{"formula": "Ge₉C", "sg": "R3m", "case": "-0.8% uniaxial strain along [0001]", "xc": "r²SCAN+rVV10", "computed electronic band gap [eV]": 0.00}
{"formula": "PbSiS2Se2", "sg": "C2", "xc": "DFT (r2SCAN)", "remark": "without LO-TO splitting", "highest-frequency Γ mode without LO–TO splitting [1/cm]": 535}
{"formula": "MgAl₂SnAs₄", "sg": "I4̄2m", "xc": "DFT (PBEsol)", "remark": "doubtful", "static dielectric constant": 13.1}
{"formula": "body-centered tetragonal In", "case": "-1% uniaxial strain along [001]", "xc": "DFT (r2SCAN)", "electronic density of states near the Fermi level (within about 0.2 eV) [states/eV per atom]": 0.414, "average Fermi velocity [10⁵ m/s]": 15.91, "isotropically averaged Drude plasma energy [eV]": 10.71, "ωp (basal plane) [eV]": 10.49, "c-axis Drude plasma frequency [eV]": 11.13, "ρ × λ (directional average) [10⁻¹⁶ Ω m²]": 7.266, "measured": "unstrained In (I4/mmm): plasma energy 10.9 eV (unrestricted Drude plus two-Lorentz fit)"}
{"formula": "AgPd₃Al₃", "sg": "Imm2", "xc": "DFT (r2SCAN)", "electronic density of states near the Fermi level (within about 0.4 eV) [states/eV per atom]": 0.334, "frequency of the highest optical mode at Γ in the computed cell [1/cm]": 326.8, "formation energy referenced to the Immm phases of Ag₄Al₃ and Pd₄Al₃ [meV/atom]": -48.89}
{"formula": "Ba₄SSe₃", "sg": "R3̄m", "xc": "DFT (PBEsol)", "calculated density [g/cm3]": 4.963, "nearest-neighbor distance averaged over all atoms [Å]": 3.238, "lattice parameter a [Å]": 4.591, "c-axis lattice parameter [Å]": 45.01, "avg. NN distance at the Ba site (6 neighbors) [Å]": 3.247}
{"formula": "MgPb₂I₆", "sg": "C2/m", "case": "+1.5% uniaxial strain along [010]", "xc": "r²SCAN+D3(BJ)", "lattice parameter a [Å]": 16.11, "unit-cell edge length b [Å]": 4.469, "c-axis lattice parameter [Å]": 10.53, "calculated density [g/cm3]": 5.415, "nearest-neighbor distance averaged over all atoms [Å]": 3.066, "minimum first-shell coordination distance d_min of Mg [Å]": 2.917}
{"formula": "Y5SbAs4", "sg": "Immm", "xc": "SevenNet-l3i5 (machine-learned potential)", "lowest zone-center optical phonon frequency (negative if imaginary) [1/cm]": 56.09}
{"formula": "SrCaMo₂O₈", "sg": "I4̄", "xc": "DFT-LDA", "Voigt–Reuss–Hill shear modulus [GPa]": 36.59, "E_VRH [GPa]": 96.43, "frequency of the highest optical mode at Γ in the computed cell [1/cm]": 896.9, "formation energy referenced to the I41/a phases of CaMoO₄ and SrMoO₄ [meV/atom]": 8.051, "Poisson's ratio (Voigt–Reuss–Hill average)": 0.318, "polycrystalline longitudinal elastic wave velocity vl [km/s]": 5.350}
{"formula": "CsYSeTe", "sg": "R3m", "xc": "hybrid DFT (HSE06)", "computed min. direct gap [eV]": 2.807}
{"formula": "Hf₂WTiSi₄", "sg": "Pmm2", "xc": "rVV10", "computed electronic band gap [eV]": 0.00}
{"formula": "KAg2Cu3P2", "sg": "R-3m", "xc": "DFT (PBEsol)", "volume per atom [Å³ per atom]": 18.2}